* In4GaAsSb4 (Imm2), -1.2% biaxial strain in the (001) plane: r2SCAN (remark: without LO-TO splitting) maximum zone-center phonon frequency (no LO-TO splitting) 213 cm^-1
* B20 nickel monosilicide: r2SCAN (remark: without LO-TO splitting) maximum zone-center phonon frequency (no LO-TO splitting) 391 cm^-1; vs experiment: NiSi (Pnma): highest zone-centre phonon 398 cm⁻¹ (film, Raman scattering at room temperature)
* InAlTe₃ (indium aluminum telluride) (P2₁/m, No. 11), shear strain of +1.2% between the [010] and [001] directions: MACE-MPA-0+D3(BJ) (machine-learned potential) (remark: without LO-TO splitting) maximum zone-center phonon frequency (no LO-TO splitting) 354 cm^-1
* ordered InAs₀.₇₅Sb₀.₂₅ (Amm2, No. 38): r2SCAN (remark: without LO-TO splitting) maximum zone-center phonon frequency (no LO-TO splitting) 212 cm^-1
* Sr₃PCl₃ (Pm-3m, No. 221): BEEF-vdW (remark: without LO-TO splitting) maximum zone-center phonon frequency (no LO-TO splitting) 213 cm^-1
* MnCo2In3 (Cmmm): HSE06 (remark: doubtful: the cell isn't fully relaxed; without LO-TO splitting) maximum zone-center phonon frequency (no LO-TO splitting) 257 cm^-1
* chalcopyrite copper gallium ditelluride, +0.75% uniaxial deformation along [001]: r2SCAN (remark: without LO-TO splitting) maximum zone-center phonon frequency (no LO-TO splitting) 205 cm^-1
* rhombohedral LaGaO3 (R-3c): r2SCAN (remark: without LO-TO splitting) maximum zone-center phonon frequency (no LO-TO splitting) 719 cm^-1